Compound	Symmetry	Theory	Cell volume per atom [Å³/atom]	expt.
L12 Mn$_{3}$Ir	Pm-3m, #221	BEEF-vdW	13	-
K$_{2}$B$_{4}$O$_{7}$	P-1, #2	GGA-PBE	12	volume = 11.92 Å³/atom (diffraction)
Hf$_{5}$Sn$_{3}$	P6$_{3}$/mcm, #193	revPBE	23	volume = 21.79 Å³/atom (diffraction)
antifluorite Na$_{2}$S	-	GGA-PBE	24	volume = 23.39 Å³/atom (diffraction)
B1 CaSe	-	RPBE	28	-
Nb$_{2}$SnC MAX phase	P6$_{3}$/mmc, #194	vdW-DF2	17	-
zircon-type HoVO$_{4}$	-	optB88-vdW	13	volume = 13.30 Å³/atom (diffraction)
CaGa$_{2}$O$_{4}$	Pna2$_{1}$, #33	r2SCAN+D3	13	volume = 12.69 Å³/atom (diffraction)